Simulation summary

Task: estimate the RPBE result for MoWO$_{6}$ (space group P4cc) (-1.5% biaxial strain in (100), no Poisson relaxation).
Answer: theoretical E$_{gap}$ 0.87 eV

Q: What does PET-MAD-S 1.6 (machine-learned potential) give for VLi$_{7}$As$_{4}$ (space group C2/c) (+3.6% [100]/[010] shear strain)?
A: The strain energy per atom is 1.928 meV/atom and the shear component of the stress tensor is 0.974 GPa.

Q: What does PBE+D3(BJ) give for Sn$_{2}$MgO$_{3}$ (space group P2$_{1}$/m) (uniaxial [010] strain of +1.2%)?
A: The lattice parameter a is 5.994 Å, the unit cell dimension b is 4.044 Å, the c lattice constant is 8.539 Å, the density is 5.015 g/cm3, the average nearest-neighbor distance ⟨d$_{NN}$⟩ is 2.085 Å and the distance from magnesium to the closest atom in its first coordination shell is 1.983 Å.

Task: estimate the GGA-PBE result for TiSnSi$_{2}$O$_{8}$ (space group Pmmm).
Answer: electron effective mass m* 0.75 m_0

Task: estimate the r²SCAN result for AgCsO (space group I4/mmm).
Answer: cell volume per atom 27.2 Å³ per atom
Experiment gives it a volume of 26.96 Å³/atom (diffraction).

Q: What does MACE-MPA-0 (machine-learned potential) give for AlNi (space group R-3m) (uniaxial strain ∥ [1-100]: +1.6%, transverse dimensions constant)?
A: The strain energy per atom is 2.068 meV/atom and the uniaxial stress σ (positive in tension) is 3.232 GPa.

Q: What does r²SCAN give for Zr$_{2}$TiHfO$_{8}$ (space group I-42m) (uniaxial [001] strain of +0.75%)?
A: The electron effective mass m* is 2.98 m_0.

Q: What does r²SCAN give for MoZrC2 (space group P3m1)?
A: The theoretical E$_{gap}$ is 0.00 eV.